[GGA-PBE] zinc-blende aluminum monophosphide: theoretical E_gap = 1.63 eV; vs measured: band gap = 2.5 eV (0 K)
[PET-OMat-S (machine-learned potential)] HfAg3 (space group Pm-3m, no. 221): Hill shear modulus = 17.00 GPa, VRH Young's modulus = 48.32 GPa, elastic stiffness c11 = 110.6 GPa, elastic stiffness c12 = 98.06 GPa, elastic stiffness c44 = 32.27 GPa, Poisson's ratio (Voigt–Reuss–Hill average) = 0.421
[GGA-PBEsol] La2ZnTiO6 (space group P4/mmm): DOS within ~0.2 eV of E_F = 0.050 states/eV per atom
[GGA-PBEsol] Fe3Co3Zn2C2 (space group P4mm, no. 99): a-axis lattice constant = 3.706 Å, length of lattice vector c = 7.418 Å, calculated density = 8.133 g/cm^3, nearest-neighbor distance averaged over all atoms = 2.000 Å
[GGA-PBE] Ni3Fe (space group R-3m, no. 166): atomic volume = 11.1 Å³ per atom; vs measured: Ni3Fe (Pm-3m): volume = 11.14 Å³/atom (diffraction)
[SevenNet-0 (machine-learned potential)] Nb4Cr4CN3 (space group Amm2): enthalpy of formation = -0.69 eV per atom
[r²SCAN] LuCo3B2 (space group P6/mmm, no. 191): DOS within ~0.2 eV of E_F = 0.501 states/eV per atom
[GGA-PBE] CaHfPd4P4 (space group C2/m, no. 12): enthalpy of formation = -0.72 eV per atom
[GGA-PBE] Y2GeSiO7 (space group Cm, no. 8), ε = +3% along [001], all other strain components zero: theoretical smallest valence-to-conduction band gap at the same k-point = 4.234 eV
[HSE] lead(II) titanate (PbTiO3) (space group R32, no. 155): theoretical E_gap = 1.42 eV
[GGA-PBEsol] ordered NiGe0.375Si0.625 (space group Pm, no. 6): atomic volume = 12.3 Å³ per atom
[PBE+D3(BJ)] In3GaTeSe3 (space group Pm), -2.25% biaxial strain in the (001) plane: hole effective mass m_h* harmonically averaged over directions = 0.181 m_e, strain-induced change in total energy = 7.389 meV per atom, avg. in-plane stress (+ = tension) = -1.821 GPa
[mBJ] ordered Ta0.75Nb0.25NO (space group Cm, no. 8), under biaxial strain of +3% in the (001) plane, other dimensions fixed: theoretical smallest valence-to-conduction band gap at the same k-point = 2.799 eV
[MACE-MPA-0 (machine-learned potential)] CrFeCo2N4 (space group Cm), -1% biaxial strain in the (001) plane: strain-induced change in total energy = 0.897 meV per atom, avg. in-plane stress (+ = tension) = -1.467 GPa
[GGA-PBE] Mo3S4Se2, 2D form: theoretical E_gap = 1.59 eV
[MACE-MPA-0 (machine-learned potential)] PbTe2O5 (space group P21/c): Hill shear modulus = 10.63 GPa, VRH Young's modulus = 26.23 GPa, Poisson's ratio (Voigt–Reuss–Hill average) = 0.233, speed of sound (longitudinal, polycrystalline) = 2.308 km/s, polycrystalline transverse sound velocity = 1.361 km/s, Debye temperature derived from elastic moduli = 166.5 K